| Crystal | Symmetry | Method | Calculated band-gap energy [eV] | lab value |
|---|---|---|---|---|
| orthorhombic NiGeS | Pbca | hybrid DFT (HSE06) | 0.29 | - |
| orthorhombic CaScInO4 | Pnma | hybrid DFT (HSE06) | 4.74 | - |
| monoclinic V3SbO10 | Pc | hybrid DFT (HSE06) | 2.84 | - |
| trigonal Mg3WO2(OH)2S2 | P3m1 | DD-r2SCANH with spin-orbit coupling | 1.64 | - |
| monoclinic CuSbS2 | C2/c | DD-RSH-CAM with spin-orbit coupling | 1.95 | CuSbS2 (Pnma): band gap = 1.5 eV |
| KNa2P9 | P1 | hybrid DFT (HSE06) | 2.28 | - |
| Pb4HfTiO8 | P-4b2 | hybrid DFT (HSE06) | 2.96 | - |
| trigonal K3PtIn | P-3m1 | DFT (r2SCAN) | 0.00 | - |
| monoclinic Cu4B4TeSe7 | P2 | hybrid DFT (HSE06) | 2.23 | - |
| cubic AgSbO3 | F-43m | hybrid DFT (HSE06) | 1.90 | AgSbO3 (R-3): optical gap = 2.5 eV (at room temperature, by spectroscopic ellipsometry, on a pressed pellet) |
| monoclinic Zn12(NH2)12ClF11 | Cm | DFT (r2SCAN) | 3.55 | - |
| monoclinic ZnSiSbAs | Cc | hybrid DFT (HSE06) | 1.45 | - |